Simulation summary

GGA-PBEsol predicts that Ti3NbCo12 (Cmmm) has a unit-cell parameter a of 7.071 angstrom, a lattice parameter b of 10.01 angstrom, a length of lattice vector c of 5.003 angstrom, a density of 8.849 g/cm³, an avg. NN distance r$_{NN}$ of 2.484 angstrom and a smallest first-neighbour distance of cobalt of 2.481 angstrom.
GGA-PBE gives InNiSb (Pna2$_1$) a unit-cell parameter a of 6.403 angstrom, a lattice parameter b of 13.26 angstrom and a length of lattice vector c of 6.026 angstrom.
r²SCAN gives LaAuGe (P6$_3$mc) a unit-cell parameter a of 4.487 angstrom, a length of lattice vector c of 8.209 angstrom, a density of 9.479 g/cm³ and an avg. NN distance r$_{NN}$ of 2.802 angstrom. In the lab, it shows a = 4.462, c = 8.161 Å (diffraction).
r²SCAN predicts that W3MoSi8 (Cmmm) has a unit-cell parameter a of 4.540 angstrom, a lattice parameter b of 7.808 angstrom, a length of lattice vector c of 9.085 angstrom, a density of 8.994 g/cm³, an avg. NN distance r$_{NN}$ of 2.588 angstrom and a smallest first-neighbour distance of tungsten of 2.608 angstrom.
GGA-PBE predicts that HfSiC$_2$ (P6$_3$mc) (-0.8% biaxial strain parallel to (0001)) has a unit-cell parameter a of 3.288 angstrom, a length of lattice vector c of 11.25 angstrom, a density of 7.267 g/cm³, an avg. NN distance r$_{NN}$ of 1.975 angstrom, a smallest first-neighbour distance of silicon of 1.905 angstrom and a longest center-to-vertex distance in the Si coordination polyhedron of 1.984 angstrom.
r²SCAN predicts that Ti3Pd3GeSi2 (P-62m) (-2.4% biaxial strain in the (0001) plane) has a unit-cell parameter a of 6.294 angstrom, a length of lattice vector c of 3.871 angstrom, a density of 7.397 g/cm³, an avg. NN distance r$_{NN}$ of 2.479 angstrom, a smallest first-neighbour distance of titanium of 2.658 angstrom and a longest center-to-vertex distance in the Ti coordination polyhedron of 3.259 angstrom.
GGA-PBEsol predicts that Cd$_3$Zn$_3$S$_5$Se (P3m1) has a unit-cell parameter a of 3.977 angstrom, a length of lattice vector c of 19.68 angstrom, a density of 4.759 g/cm³ and an avg. NN distance r$_{NN}$ of 2.391 angstrom.
PBE+D3(BJ) gives demicheleite-(Br) (BiSBr) (Pnma) (-2% biaxial strain parallel to (010)) a unit-cell parameter a of 7.992 angstrom, a lattice parameter b of 4.113 angstrom, a length of lattice vector c of 9.514 angstrom, a density of 6.816 g/cm³, an avg. NN distance r$_{NN}$ of 2.769 angstrom and a smallest first-neighbour distance of bismuth of 2.628 angstrom. In experiments on BiSBr (Pnma), a = 8.155, b = 4.064, c = 9.86 Å (powder X-ray diffraction, on the paper's own axes). In experiments on unstrained BiSBr (Pnma), the density is 6.83 g/cm³ (298 K, X-ray).
GGA-PBEsol gives Mg14SnSb (Amm2) (+2.4% biaxial strain in the (001) plane) a unit-cell parameter a of 10.32 angstrom, a lattice parameter b of 6.958 angstrom, a length of lattice vector c of 10.40 angstrom, a density of 2.582 g/cm³, an avg. NN distance r$_{NN}$ of 3.108 angstrom and a smallest first-neighbour distance of tin of 3.110 angstrom.
GGA-PBEsol predicts that ordered Sn$_{1.5}$Ge$_{1.5}$N$_4$ (Pm) has a unit-cell parameter a of 8.157 angstrom, a lattice parameter b of 3.254 angstrom, a length of lattice vector c of 8.321 angstrom, a density of 5.789 g/cm³, an avg. NN distance r$_{NN}$ of 1.910 angstrom and a cell angle beta (conventional cell) of 117.0 °.
PBE+U predicts that Li2MgMn3O8 (R-3m) has a unit-cell parameter a of 5.822 angstrom and a length of lattice vector c of 14.69 angstrom.
LDA gives In$_3$P$_2$As (P3m1) (-2% biaxial strain parallel to (0001)) a unit-cell parameter a of 4.070 angstrom, a length of lattice vector c of 20.74 angstrom, a density of 5.371 g/cm³, an avg. NN distance r$_{NN}$ of 2.518 angstrom, a smallest first-neighbour distance of indium of 2.505 angstrom and a longest center-to-vertex distance in the In coordination polyhedron of 2.600 angstrom.